Formula; Symmetry; Case; Method; Remark; Result; observed
Ba4Pt4CdZn2In; No. 16; -; DFT (PBEsol); -; volume per atom 25.4 Å3/atom; -
HfTe4; No. 125; -; r2SCAN+rVV10; -; bulk modulus K 36 GPa; -
VReO6; No. 1; non-spin-polarized; r2SCAN+U; -; E_form -1.97 eV/atom; -
CsHf2V3O12; P213; -; hybrid DFT (HSE06); -; theoretical direct gap Eg^dir 4.68 eV; -
LuAgS2; No. 166; (10-17) surface plane; DFT (r2SCAN); -; E_surf 0.50 J m-2; -
ordered Hf0.5Zr0.5Fe2Si; No. 123; -; DFT (r2SCAN); -; net spin moment 0.00 μB per atom; -
SrCa2O3; P-3m1; -; DFT (r2SCAN); without LO-TO splitting; maximum zone-center phonon frequency (no LO-TO splitting) 503 cm-1; -
MoSn15Ge8Si7As; No. 1; -; r2SCANh; -; theoretical band gap 0.11 eV; -
CuPaO3; No. 12; -; DFT (r2SCAN); -; bulk modulus K 52 GPa; -
Li3IrPd4Cd4In4; No. 123; (201) surface plane; r2SCAN+rVV10; -; E_surf 1.21 J m-2; -
Sn4B2O11; No. 3; -; DFT (r2SCAN); -; theoretical band gap 2.17 eV; -
AgBe2AlTe4; No. 31; carriers: holes; HSE06 with spin-orbit coupling where it matters, at 300 K; -; valence-band DOS effective mass md* from HSE06 0.46 m0; -
Fe3Te4; No. 15; (310) surface plane; DFT (r2SCAN); perhaps lowered by a distortion; E_surf 0.29 J m-2; -
Li4Ta3Mo4Re3N16; No. 38; -; an optimally tuned hybrid (PBE-based); -; "tuned short-range exact-exchange mixing parameter 7.0 %; ⟨r²⟩ − ⟨r⟩² of the Wannier function used for tuning 3.53 Å²"; -
NaSn2Sb2; R-3m; -; r2SCAN+rVV10; with most of the surface rearranged; "average surface energy of the equilibrium crystal shape 0.48 J m-2; relative area of the most exposed facet family in the Wulff construction 52 %; degree of flatness of the equilibrium particle shape 1; elongation of the equilibrium morphology 1.12; sphericity Ψ of the equilibrium particle shape 0.94; formation energy E_f of 5 nm NPs -0.088 eV/atom"; -
CoPS (cobalt phosphosulphide); No. 198; -; r2SCAN+rVV10; -; net spin moment 0.00 μB per atom; -
Nd2CdTe4; No. 227; (311) surface plane; DFT (r2SCAN); -; E_surf 0.45 J m-2; -
As2Se2S; C2/m; -; r2SCAN+D4; -; net spin moment 0.00 μB per atom; -
SrGeO3; Pm-3m; -; hybrid DFT (HSE06); -; theoretical band gap 1.97 eV; band gap = 2.7 eV (cubic perovskite)
LiZr3Pd2N; No. 123; -; DFT (r2SCAN); -; volume per atom 16.0 Å3/atom; -
CoNi2Ga3; P-3m1; -; DFT (r2SCAN); -; bulk modulus K 169 GPa; -
Ba4O(O2)3; I4/mmm; -; DFT (r2SCAN); -; ε_elec from r2SCAN 3.51; -
CuSe2O7; No. 15; -; r2SCAN+U+rVV10; -; "modulus of rigidity (G) 14 GPa; elastic modulus 37 GPa"; -
CoO2H (cobalt(III) oxyhydroxide); No. 194; -; r2SCAN+rVV10; -; "modulus of rigidity (G) 74 GPa; elastic modulus 200 GPa"; -
Cd2OsO6; P42/mnm; -; DFT (r2SCAN); -; net spin moment 0.00 μB per atom; -
Sc2ZrGe3; No. 63; (001) surface plane; DFT (r2SCAN); -; E_surf 1.21 J m-2; -
Mo3Se2S20; No. 1; (0001) surface plane, against: water; band alignment (HSE06, as a correction to r2SCAN+rVV10); -; "band-edge margin for hydrogen production at pH 7 with the HSE06 hybrid functional -0.07 eV; depth of the valence band edge below the water oxidation level at pH 7 with the HSE06 hybrid functional 1.01 eV; HSE06 minimum band-edge margin for overall water splitting at neutral pH -0.07 eV"; -
TaN2H2; No. 166; -; vdW-DF-cx; -; E_form -0.60 eV/atom; -
CsKHf2Ta32Bi4; P4mm; no spin; r2SCAN+rVV10; -; E_form -0.03 eV/atom; -
AgMn14S14I; No. 82; -; hybrid DFT (HSE06); -; theoretical band gap 3.24 eV; -
KNb4O4N; No. 123; -; DFT (r2SCAN); -; volume per atom 13.5 Å3/atom; -
ScMo2N4; No. 58; (210) surface plane; DFT (r2SCAN); -; E_vac − EF 4.75 eV; -